{"compound": "CrSBr", "space_group": "Pmmn", "method": "PW91+U", "largest local spin magnetic moment μ_spin [Bohr magnetons]": 2.990, "lab value": "ordered moment 3.09 μB (orthorhombic FeOCl-type, for Cr, 1.8 K, neutron powder diffraction)"}
{"compound": "ordered Ge1.5Si1.5N4", "space_group": "R3", "system": "neutral germanium vacancy, 28-atom cell", "method": "PBEsol", "remark": "doubtful", "largest local spin magnetic moment μ_spin [Bohr magnetons]": 0.478}
{"compound": "rhombohedral CrLaO3", "method": "PBE", "largest local spin magnetic moment μ_spin [Bohr magnetons]": 2.606, "lab value": "CrLaO3 (orthorhombic perovskite, Pnma): ordered moment 2.5 μB (for Cr, neutron diffraction)"}
{"compound": "Al2BiLaO6", "space_group": "R32", "system": "titanium atom occupying a bismuth lattice site, 1 in 4", "method": "PBEsol", "largest local spin magnetic moment μ_spin [Bohr magnetons]": 0.886}
{"compound": "TaCrO4", "space_group": "I41md", "system": "(110) face, 4.7 Å film", "method": "PBE", "largest local spin magnetic moment μ_spin [Bohr magnetons]": 2.970}
{"compound": "Hg6SSe2Te3", "space_group": "P3m1", "system": "neutral selenium vacancy (site 2 of 2), 36-atom cell", "method": "PBEsol+D3(BJ)", "largest local spin magnetic moment μ_spin [Bohr magnetons]": 0.000}
{"compound": "RuScSr2O6", "space_group": "R-3", "method": "PW91", "largest local spin magnetic moment μ_spin [Bohr magnetons]": 1.730, "lab value": "RuScSr2O6 (P21/c): ordered moment 1.97 μB (for Ru, 3 K, neutron powder diffraction)"}
{"compound": "β-cristobalite SiO2", "space_group": "I-42d", "system": "neutral silicon vacancy, under +1% of biaxial strain in the (001) plane, 24-atom cell", "method": "PBE", "remark": "doubtful", "largest local spin magnetic moment μ_spin [Bohr magnetons]": 0.502}
{"compound": "CrCaO4", "space_group": "I41/amd", "system": "neutral chromium-on-calcium antisite defect, 36-atom cell", "method": "PBE", "remark": "doubtful", "largest local spin magnetic moment μ_spin [Bohr magnetons]": 2.568}
{"compound": "hercynite (Al2FeO4)", "method": "vdW-DF-C09", "largest local spin magnetic moment μ_spin [Bohr magnetons]": 3.456}
{"compound": "CsNiCl3", "space_group": "P63/mmc", "method": "HSE06", "largest local spin magnetic moment μ_spin [Bohr magnetons]": 1.687, "lab value": "ordered moment 1.05 μB (for Ni, extrapolated to 0 K)"}
{"compound": "Ag2Na3Cl5", "space_group": "Immm", "system": "neutral silver vacancy, 30-atom cell", "method": "PBEsol", "largest local spin magnetic moment μ_spin [Bohr magnetons]": 0.122}
{"compound": "Ga5BAs6", "space_group": "P3m1", "system": "neutral Li interstitial, 48-atom cell", "method": "PBEsol", "largest local spin magnetic moment μ_spin [Bohr magnetons]": 0.041}
{"compound": "SnSe2", "system": "bromine atom occupying a selenium lattice site in a sheet, 7.14% Br", "method": "HSEsol", "largest local spin magnetic moment μ_spin [Bohr magnetons]": 0.074}
{"compound": "GdNaSSe", "space_group": "R3m", "system": "(11-20) face, 6.1 Å film", "method": "PBEsol", "largest local spin magnetic moment μ_spin [Bohr magnetons]": 6.769}
{"compound": "AlIn2ScO6", "space_group": "R3", "system": "zinc atom occupying an indium lattice site (site 2 of 2), 12.5% Zn", "method": "PBEsol", "largest local spin magnetic moment μ_spin [Bohr magnetons]": 0.078}